formula, space group, system, measured, theory, result
VTiNbO6, Cm, -, -, HSE, largest single-site spin moment (m_max) 1.811 μ_B
H12CuPbN2O6, P-1, -, -, rev-vdW-DF2, largest single-site spin moment (m_max) 0.565 μ_B
Rb3MnF5, P4/mbm, -, -, PBE+U, largest single-site spin moment (m_max) 4.610 μ_B
CoRh2O4, Fd-3m, at 6 GPa, "CoRh2O4 (cubic spinel, Fd-3m) at ambient pressure: ordered moment = 3.11 μB (for Co, 4 K, neutron powder diffraction)", RPBE+U, largest single-site spin moment (m_max) 2.727 μ_B
CsFeS2, Immm, +3% biaxial strain in the (001) plane, -, GGA-PBEsol, largest single-site spin moment (m_max) 2.837 μ_B
CoNiF4, Cmmm, -, -, GGA-PBEsol, largest single-site spin moment (m_max) 2.604 μ_B
ilmenite-type MnSnO3, R-3, at 12 GPa, -, PBEsol+U, largest single-site spin moment (m_max) 4.602 μ_B
GdPtSb, F-43m, -, -, r²SCAN, largest single-site spin moment (m_max) 7.028 μ_B
EuGa2S2Se2, Pm, -1.5% biaxial strain in the (001) plane, -, GGA-PBE, largest single-site spin moment (m_max) 6.625 μ_B; strain energy per atom 2.427 meV atom⁻¹; mean in-plane stress σ∥ (positive = tensile) -0.950 GPa
rutile CoF2, -, -, "ordered moment = 2.57 μB (rutile, powder, for Co, neutron diffraction)", PBEsol+U, largest single-site spin moment (m_max) 2.729 μ_B
Mn7Zn5B3, Pmma, -, -, GGA-PBE, largest single-site spin moment (m_max) 2.680 μ_B
V3Pb2O9, Cc, -, -, r²SCAN, largest single-site spin moment (m_max) 1.000 μ_B